First-principles data

With r2SCAN, we obtain for Ti₂Rh₅Sn (Pbam, orthorhombic) an average Bader volume of Ti of 9.2 Å^3, an average Bader volume of Rh of 16.8 Å^3 and an average Bader volume of Sn of 15.8 Å^3.
Calculations on Nd₂(C₂O₄)(HPO₃)₂·4H₂O (P-1, triclinic) with r2SCAN shifted to the HSE06 gap yield a static refractive index n(0) of 1.59, a high-frequency dielectric constant of 2.52, a refractive index n (λ = 589 nm) of 1.60, a double refraction at long wavelengths of 0.101, a birefringence Δn at 589 nm of 0.107 and a νd of 61.
Calculations on CePt5 (P6/mmm) with r2SCAN yield a mean atomic volume of 18.4 Å³ per atom. In the lab, CePt5 (P6/mmm) shows a volume of 18.19 Å³/atom (diffraction).
Calculations on Pd₂TiTe₃ (P2₁/m, monoclinic) with r2SCAN+rVV10 yield a closest Pd–Te contact distance of 2.62 Å and a closest Ti–Te contact distance of 2.71 Å.
Calculations on Ca₂Cu₃ZnGa₄ (P-4m2, tetragonal) with r2SCAN yield a shear modulus G of 31.0 GPa, a modulus of elasticity in tension of 82.0 GPa, a transverse contraction ratio of 0.32, a volumetric mass density of 5.78 g cm⁻³, a bulk modulus of 76.8 GPa and a universal elastic anisotropy index of 0.46.
With r2SCAN+rVV10, we obtain for KNaPaCl₆ (P-31c, trigonal) an electron DOS effective mass of 31 m0, a conduction band effective density of states Nc at 300 K of 4.4e+21 cm^-3, a splitting between the lowest CB and the next like-spin CB of 0.00 eV, an energy of the opposite-spin conduction band minimum above the CBM of 0.33 eV, an effective hole mass for density of states calculations of 26 m0 and a hole effective density of states (Nv) at 300 K of 3.2e+21 cm^-3.
Calculations on BaSrAgBi (F-43m, cubic) with r2SCAN+rVV10 yield a valence-band separation Ev1 − Ev2 of 1.49 eV.
With r2SCAN+U, we obtain for SrCoTeO₅ (C2/c, monoclinic) a Co 3d electron count per atom (filled states) of 7.2, a normalized first moment of the occupied Co 3d projected density of states about the VBM of -2.61 eV, a Te 5s electron count per atom (filled states) of 0.7, a normalized first moment of the occupied Te 5s projected density of states about the VBM of -10.34 eV, a Te 5p electron count per atom (filled states) of 1.2 and a normalized first moment of the occupied Te 5p projected density of states about the VBM of -6.24 eV.
Calculations on SrIr2Zn3 (P6/mmm) with r2SCAN yield an average Bader volume of Sr of 17.4 Å^3, an average Bader volume of Ir of 22.9 Å^3 and an average Bader volume of Zn of 14.6 Å^3.
With r2SCAN, we obtain for La₃Rh₂Cu₂Si₄ (Immm, orthorhombic) a perceptual lightness L* of 74, a CIE a* of 3, a yellowness (b*) of 3 and a CIELAB chroma of 4.
Calculations on Hf2ON2 (P21/c) with r2SCAN shifted to the HSE06 gap yield a 589 nm refractive index along an indicatrix axis inclined at 6° to a of 2.64, a refractive index at 589 nm for light polarized along b of 2.76 and a refractive index approximately perpendicular to (001) at a wavelength of 589 nm of 2.78.
Calculations on La₂Au₆Zn (P-3m1, trigonal) with r2SCAN yield an interband contribution to ε2 at 0.5 eV of 70, an interband contribution to ε2 at 0.75 eV of 48, an interband contribution to ε2 at 1 eV of 35, an interband contribution to ε2 at 1.25 eV of 26, an interband contribution to ε2 at 1.5 eV of 23 and an interband contribution to ε2 at 2 eV of 16.
Calculations on Ag₃ReBr₇ (Cm, monoclinic) with HSE06 yield a calculated bandgap energy of 2.27 eV.
With r2SCAN, we obtain for Rb₂BaSnO₄ (I-4, tetragonal) an electron DOS effective mass of 0.45 m0, a conduction band effective density of states Nc at 300 K of 7.5e+18 cm^-3, an energy offset of the second conduction band from the first of 3.04 eV, a hole mass of 6.9 m0, an effective hole mass for density of states calculations of 15 m0 and a hole effective density of states (Nv) at 300 K of 1.5e+21 cm^-3.
Calculations on ScAgGe (P-62m) with r2SCAN yield a B0 of 103 GPa.
Calculations on Mg5In2Al (I4/mmm) with r2SCAN yield an interband contribution to ε2 at 3 eV of 5.8 and an interband contribution to ε2 at 5 eV of 1.1.